Computed values

magnesium zinc oxide MgZn3O4 [P-43m, #215], uniaxial strain ∥ [001]: -3% | r2SCAN | volume: 11.8 Å³/atom
calcium dioxide (CaO2) [C2/c, #15] | PBEsol | highest zone-centre vibration of the computed cell: 887.4 cm⁻¹
Ca2Os2Ge2C [C2/m, #12] | SCAN+rVV10 | volume: 17.9 Å³/atom
lanthanum copper oxide LaCuO2 [Pmma, #51] | LDA | energy of formation: -2.22 eV/atom
zirconium molybdenum selenide ZrMo2Se8 [C2/m, #12] | rVV10 | volume: 26.4 Å³/atom
BeMg3S2Te2 [R3m] | HSEsol | theoretical band gap: 2.29 eV
ZrSSe [P-3m1, #164] | r2SCAN+D3(BJ) | theoretical band gap: 0.92 eV; vs observed: band gap 1.46 eV (single crystal, n-type, approximate)
cadmium lead phosphide CdPbP2 [I-42d, #122] | PET-OMat-S (machine-learned potential) | energy of formation: 0.09 eV/atom
indium gallium nitride InGa3N4 [Pmm2, #25] | HSEsol | theoretical smallest direct gap: 1.981 eV; vs observed: In0.25Ga0.75N (alloy, wurtzite, P63mc): band gap 2.71 eV (film, spectroscopic ellipsometry)
V5Si [Cmmm] | HSE06 | density of states within about 0.2 eV of the Fermi level: 0.501 states/eV per atom
intermetallic Y2Pd4AlGa3 [Amm2, #38] | optB86b-vdW | density of states within about 0.2 eV of the Fermi level: 0.677 states/eV per atom
Y2Mn2CoRuGe4 [C222, #21] | MVS | net moment: 0.77 μB/atom